Q: What does DFT-PBEsol give for CaCd2As2 (space group No. 164)?
A: The V/N is 23.6 A^3/atom.
Experiment gives CaCd2As2 (P-3m1) a volume of 23.99 Å³/atom (diffraction).

Task: estimate the DFT-PBE result for MgCd2Zn3O6 (space group No. 21).
Answer: V/N 13.8 A^3/atom

Q: What does DFT-r2SCAN give for Sn2Ge3Si7 (space group No. 156)?
A: The V/N is 22.9 A^3/atom.

Q: What does vdW-DF-C09 give for tetragonal BaTiO3 (space group No. 99) (ε_[001] = -3%, uniaxial)?
A: The V/N is 12.5 A^3/atom.
When unstrained BaTiO3 (P4mm) is measured, the volume is 12.85 Å³/atom (diffraction).

Q: What does DFT-PBEsol give for SiC (space group I-4m2) (-1% biaxial strain in the (001) plane)?
A: The V/N is 10.4 A^3/atom.
Measurements on unstrained SiC (R3m) find a volume of 10.36 Å³/atom (diffraction).

Q: What does DFT-PBEsol give for SnGeSi (space group No. 164) (ε_[11-20] = -0.75%, uniaxial)?
A: The V/N is 25.3 A^3/atom.

Task: estimate the revPBE result for hcp Ni (space group No. 194) ((0001)-plane biaxial strain: +3%).
Answer: V/N 11.4 A^3/atom
In experiments on unstrained Ni (Fm-3m), the volume is 10.94 Å³/atom (293 K, diffraction).

Task: estimate the DFT-PBE result for Cs2PdI2F4 (space group No. 12) (ε_[010] = +1%, uniaxial).
Answer: V/N 32.2 A^3/atom

Task: estimate the PBE+U result for LiMnHf2F11 (space group No. 8).
Answer: V/N 14.2 A^3/atom

Q: What does r2SCAN+rVV10 give for ordered GeS0.25Se0.5Te0.25 (space group No. 8)?
A: The V/N is 24.3 A^3/atom.

Task: estimate the DFT-PBE result for Hf3MoN4 (space group Cmmm).
Answer: V/N 11.2 A^3/atom

Task: estimate the DFT-PBE result for ordered In0.25Ga0.25Al0.5N (space group No. 156) ((0001)-plane biaxial strain: -1%).
Answer: V/N 12.0 A^3/atom